First-principles data

WC predicts that HfZrGe2Se8 (space group C222) (remark: doubtful: the gap is so narrow that the bands may be crossed or inverted) has a calculated band gap of 0.12 eV.

PBE predicts that RuCo2Ni (space group P3m1) has a calculated band gap of 0.00 eV.

GLLB-SC gives monoclinic Cd1 Te4 Zn3 (space group Cm) (-2.25% biaxial strain parallel to (001), zero out-of-plane strain) a calculated band gap of 1.91 eV.

PBE predicts that tetragonal Mg1 Se1 Sn1 Te1 (space group P4/mmm) ([110] axis strained by +1.5%, remaining dimensions unchanged) has a calculated band gap of 0.00 eV.

HSE06@PBE gives trigonal Mo2 Se3 Te1 (space group P3m1) (ε_biax = +1.2% in the (0001) plane) a calculated band gap of 0.78 eV. Measurements on Mo2 Se3 Te1 (alloy, P63/mmc) find an optical gap of 1.42 eV (1 layer, photoluminescence peak).

HSE06 predicts that an atomically thin sheet of tungsten diselenide (lattice fixed to that of TiSe2) (remark: doubtful: the run may have ended in a false, metastable or unconverged electronic or spin state) has a calculated band gap of 0.00 eV.

LDA gives rhombohedral Al1 Ga1 In2 O6 (space group R3) (+0.75% strain applied along the [0001] axis) a calculated band gap of 1.77 eV.

HSE06@PBE gives tetragonal barium aluminum tantalate (space group P4/mmm) (sheared by +3.6% between the [100] and [001] axes) a calculated band gap of 2.79 eV.

r2SCAN predicts that Fe3CoNi2 (space group Pmmm) (at 7.5 GPa) has a calculated band gap of 0.00 eV.

PBEsol gives trigonal As1 Ga6 Sb5 (space group P3m1) a calculated band gap of 0.00 eV.

r2SCAN predicts that hexagonal GST-147 (ε_biax = -2% in the (0001) plane) (remark: doubtful: the gap is so narrow that the bands may be crossed or inverted) has a calculated band gap of 0.11 eV. Experimentally, GeSb4Te7 (amorphous) has an optical gap of 0.5 eV (film, optical transmission).

PBEsol gives 3C-silicon carbide (space group F-43m) (+4.5% biaxial strain parallel to (001), zero out-of-plane strain) a calculated band gap of 0.89 eV. In the lab, unstrained SiC (3C, F-43m) shows a band gap of 2.2 eV (298 K).

mBJ predicts that rhombohedral Al4 As3 Sb1 (space group R3m) has a calculated band gap of 1.30 eV.

r2SCAN gives CaMg2Bi2 (space group P-3m1) (+1% biaxial strain in the (0001) plane, other dimensions held) a calculated band gap of 1.00 eV.

PBE predicts that KScO2 (space group R-3m) (+1.5% uniaxial strain along [1-100]) has a calculated band gap of 3.64 eV.

HSE06@PBE predicts that KLaTe2 (space group R-3m) (+2% uniaxial strain along [1-100]) has a calculated band gap of 2.26 eV.